GGA-PBEsol gives Zn2BiNbN4 (Pm) (-1.5% biaxial strain in the (010) plane) an a-axis length of 5.250 angstrom, a unit-cell parameter b of 3.212 angstrom, a lattice parameter c of 6.095 angstrom, a density of 7.896 g/cm^3, an avg. NN distance rNN of 1.993 angstrom and a shortest bond length from N to its first coordination sphere of 1.821 angstrom.

HSEsol predicts that PbSrSn2Se6 (Imm2) has a calculated Eg (direct) of 0.565 eV.

When unstrained KF (Fm-3m) is measured, the electronic permittivity is 1.85 and the refractive index is 1.363 (at 589 nm). GGA-PBE predicts that KF (Fm-3m) (+3.6% (111) biaxial strain, out-of-plane dimension fixed) has a lowest Γ-point phonon frequency excluding acoustic modes (imaginary reported as negative) of 134.7 cm^-1, a mean clamped-ion dielectric constant of 1.912, a n_avg (long-wavelength limit, mean over directions) of 1.383 and an optical birefringence (extraordinary minus ordinary) of -0.004.

SCAN predicts that gamma-Nb4N3 (I4/mmm) has a volume per atom of 11.8 Å3/atom.

Experimentally, MnNi (Pm-3m) has a volume of 13.23 Å³/atom (diffraction). AM05 predicts that B2 MnNi (Pm-3m) has a volume per atom of 11.8 Å3/atom.

r²SCAN predicts that chalcopyrite CdSiP2 has a conduction-band effective mass of 0.34 m₀.

PBE+D3(BJ) predicts that Ga4Te2SeS (P3m1) (remark: doubtful) has a density of 5.080 g/cm^3.

GGA-PBEsol predicts that Na6S5O (P3) (remark: doubtful) has a mh* (harmonic average over directions) of 2.311 m₀.